First-principles data

tetragonal scandium indium aluminum nitride Sc2InAl2N5 (I4/mmm, No. 139), -2% [001] uniaxial strain / DFT (PBEsol) / unit-cell parameter a: 3.132 Å / c: 21.24 Å / ρ: 5.241 g/cm³ / average distance from each atom to its closest neighbor: 2.014 Å / smallest first-neighbour distance of aluminum: 1.897 Å / longest center-to-vertex distance in the Al coordination polyhedron: 2.215 Å
beta-CrPO4 / r2SCAN meta-GGA (remark: not the ground state) / unit-cell parameter a: 5.169 Å / lattice parameter b: 7.776 Å / c: 6.146 Å / ρ: 3.951 g/cm³ / average distance from each atom to its closest neighbor: 1.599 Å; vs lab value: a = 5.165, b = 7.75, c = 6.131 Å (on the paper's own axes)
orthorhombic lead titanium hafnium oxide Pb2TiHfO6 (Amm2, No. 38) / DFT (PBEsol) / unit-cell parameter a: 4.018 Å / lattice parameter b: 7.985 Å / c: 8.248 Å / ρ: 9.247 g/cm³ / average distance from each atom to its closest neighbor: 2.041 Å / smallest first-neighbour distance of oxygen: 1.790 Å
monoclinic Ga3AlN2P2 (Cm, No. 8), -0.8% [010] uniaxial strain / r2SCAN meta-GGA / unit-cell parameter a: 13.00 Å / lattice parameter b: 3.476 Å / c: 6.085 Å / ρ: 4.447 g/cm³ / average distance from each atom to its closest neighbor: 2.059 Å / smallest first-neighbour distance of phosphorus: 2.244 Å
orthorhombic Er-Co-Zn compound Er3CoZn10 (Immm, No. 71) / DFT (PBE) / unit-cell parameter a: 4.352 Å / lattice parameter b: 8.708 Å / c: 12.76 Å
Pt3Cd4 (C2/m), -1.5% biaxial strain in the (001) plane / DFT (PBE) / unit-cell parameter a: 12.36 Å / lattice parameter b: 4.405 Å / c: 5.654 Å / ρ: 11.82 g/cm³ / average distance from each atom to its closest neighbor: 2.736 Å / smallest first-neighbour distance of platinum: 2.708 Å
trigonal MoVS2Se2 (P3m1, No. 156), biaxially strained by +1.2% in the (0001) plane / PBE+D3(BJ) / unit-cell parameter a: 3.252 Å / c: 12.08 Å / ρ: 5.538 g/cm³ / average distance from each atom to its closest neighbor: 2.423 Å / smallest first-neighbour distance of molybdenum: 2.410 Å / longest center-to-vertex distance in the Mo coordination polyhedron: 2.532 Å
trigonal Ge3Si (P3m1, No. 156), biaxially strained by -2.25% in the (0001) plane / DFT (PBEsol) / unit-cell parameter a: 3.876 Å / c: 13.12 Å / ρ: 4.784 g/cm³ / average distance from each atom to its closest neighbor: 2.394 Å / smallest first-neighbour distance of germanium: 2.399 Å / longest center-to-vertex distance in the Ge coordination polyhedron: 2.460 Å
orthorhombic Nb4AsP3 (Pmm2, No. 25), biaxially strained by +2% in the (001) plane / r2SCAN meta-GGA / unit-cell parameter a: 3.424 Å / lattice parameter b: 3.442 Å / c: 11.34 Å / ρ: 6.704 g/cm³ / average distance from each atom to its closest neighbor: 2.562 Å / smallest first-neighbour distance of niobium: 2.540 Å
orthorhombic Fe-Pt-Pd-Ni compound FePtPdNi (Pmmm, No. 47), -1% [010] uniaxial strain / DFT (PBEsol) / unit-cell parameter a: 3.645 Å / lattice parameter b: 3.758 Å / c: 3.822 Å / ρ: 13.20 g/cm³ / average distance from each atom to its closest neighbor: 2.618 Å / smallest first-neighbour distance of platinum: 2.618 Å
orthorhombic magnesium cobalt aluminum oxide Mg2CoAlO5 (Ima2, No. 46) / PBE+U / unit-cell parameter a: 13.22 Å / lattice parameter b: 5.201 Å / c: 5.141 Å
tetragonal barium lanthanum manganese oxide Ba2La2MnO6 (I4/mmm, No. 139), -1.5% [110] uniaxial strain / DFT (PBEsol) / unit-cell parameter a: 3.756 Å / c: 25.52 Å / ρ: 6.490 g/cm³ / average distance from each atom to its closest neighbor: 2.262 Å / smallest first-neighbour distance of manganese: 1.878 Å / longest center-to-vertex distance in the Mn coordination polyhedron: 1.878 Å
sylvite (KCl) / DFT (PBEsol) / unit-cell parameter a: 6.247 Å / ρ: 2.031 g/cm³ / average distance from each atom to its closest neighbor: 3.124 Å; vs lab value: a = 6.29 Å (face-centered cubic, powder), density 1.984 g/cm³ (cubic, specific gravity)
hexagonal TaMoS2Te2 (P-6m2, No. 187), -0.8% [0001] uniaxial strain / rev-vdW-DF2 / unit-cell parameter a: 3.321 Å / c: 13.45 Å / ρ: 7.709 g/cm³ / average distance from each atom to its closest neighbor: 2.627 Å / smallest first-neighbour distance of tellurium: 2.808 Å / longest center-to-vertex distance in the Te coordination polyhedron: 2.808 Å
hexagonal manganese indium titanium oxide MnIn2TiO6 (P-6m2, No. 187) / DFT-LDA / unit-cell parameter a: 3.317 Å / c: 11.92 Å / ρ: 6.265 g/cm³ / average distance from each atom to its closest neighbor: 1.972 Å / smallest first-neighbour distance of oxygen: 1.912 Å / longest center-to-vertex distance in the O coordination polyhedron: 2.209 Å
monoclinic PdNi7Ge4Si4 (Pm, No. 6), biaxially strained by +2.25% in the (001) plane / DFT (PBE) / unit-cell parameter a: 5.944 Å / lattice parameter b: 3.476 Å / c: 10.54 Å / ρ: 7.016 g/cm³ / average distance from each atom to its closest neighbor: 2.349 Å / smallest first-neighbour distance of silicon: 2.297 Å